* Y2BiAs (space group P4/mmm): PBEsol bulk elastic modulus 69 GPa
* LaSn2Pb (space group P4/mmm): PET-OMAD-S (machine-learned potential) bulk elastic modulus 54 GPa
* Na4IF3 (space group Pm-3m): LDA bulk elastic modulus 33 GPa
* TaNbC2 (space group P-3m1): PBEsol bulk elastic modulus 303 GPa
* trititanium aluminide (space group P6_3/mmc), at 4.5 GPa: PBEsol bulk elastic modulus 138 GPa; vs lab value: Ti3Al (P63/mmc) at ambient pressure: bulk modulus = 113 GPa
* TaNb2CN2 (space group P-6m2): PET-MAD-S 1.6 (machine-learned potential) bulk elastic modulus 267 GPa
* GaAlBP3 (space group P3m1): PET-OMAD-S (machine-learned potential) bulk elastic modulus 97 GPa
* IrRhAg2 (space group P3m1): PET-OMat-S (machine-learned potential) bulk elastic modulus 158 GPa
* AlBN2 (space group P3m1), -1.5% uniaxial strain along [1-100]: PBEsol bulk elastic modulus 259 GPa
* Cd4SeTe3 (space group P-4m2): PET-OMAD-S (machine-learned potential) bulk elastic modulus 42 GPa
* tetragonal palladium oxide (space group P4_2/mmc): PET-OMAD-S (machine-learned potential) bulk elastic modulus 167 GPa
* TiCu (space group Pnma): PET-OMAD-S (machine-learned potential) bulk elastic modulus 130 GPa
* InAlO3 (space group R3m), -1.2% biaxial strain in the (0001) plane: PBEsol bulk elastic modulus 209 GPa
* zinc blende beryllium selenide, -1.5% biaxial strain in the (001) plane: PBEsol bulk elastic modulus 86 GPa; vs lab value: unstrained BeSe (F-43m): bulk modulus = 92.2 GPa
* PbFI (space group P4/nmm): PBEsol bulk elastic modulus 20 GPa
* AgAl (space group P-3m1): PET-OMAD-S (machine-learned potential) bulk elastic modulus 99 GPa
* MnP-type nickel monosilicide: PBEsol bulk elastic modulus 184 GPa; vs lab value: bulk modulus = 165 GPa (powder, 300 K, synchrotron X-ray diffraction in a diamond anvil cell)
* ferroelectric lithium tantalate: PBEsol bulk elastic modulus 131 GPa; vs lab value: bulk modulus = 126.36 GPa (trigonal, 298 K, adiabatic, Hill average of single-crystal elastic constants)
* HgF2 (space group Fm-3m): LDA bulk elastic modulus 120 GPa; vs lab value: bulk modulus = 94.4 GPa (powder, high-pressure X-ray diffraction)
* Ta3WC2 (space group P3m1): PBEsol bulk elastic modulus 286 GPa
* alpha-scandium: PBEsol bulk elastic modulus 58 GPa; vs lab value: bulk modulus = 56.6 GPa (α, close-packed hexagonal, 300 K)
* B2 CoAl (space group Pm-3m), at 3 GPa: PET-OMAD-S (machine-learned potential) bulk elastic modulus 193 GPa; vs lab value: CoAl (CsCl type, Pm-3m) at ambient pressure: bulk modulus = 162 GPa
* silver (space group Fm-3m): r2SCAN bulk elastic modulus 104 GPa; vs lab value: bulk modulus = 103.6 GPa
* TiNb2Al (space group P4/mmm): PET-OMAD-S (machine-learned potential) bulk elastic modulus 128 GPa
* CsLaS2 (space group R-3m): PBEsol bulk elastic modulus 41 GPa
* palladium sulfide (space group P4_2/mmc): PBEsol bulk elastic modulus 115 GPa
* HfZrTi2N2 (space group Amm2): PBEsol bulk elastic modulus 206 GPa
* antifluorite Na2S (space group Fm-3m), at 3 GPa: PBEsol bulk elastic modulus 42 GPa; vs lab value: Na2S (antifluorite, Fm-3m) at ambient pressure: bulk modulus = 49.4 GPa
* cubic barium fluoride: LDA bulk elastic modulus 72 GPa; vs lab value: bulk modulus = 56.9 GPa (fluorite, ultrasonics)
* B2NAs (space group P-4m2), -1% biaxial strain in the (001) plane: PBEsol bulk elastic modulus 219 GPa
* potassium bismuth sulfide (space group R-3m): PET-OMAD-S (machine-learned potential) bulk elastic modulus 40 GPa
* CaPb2Bi2 (space group P-3m1): PET-OMAD-S (machine-learned potential) bulk elastic modulus 34 GPa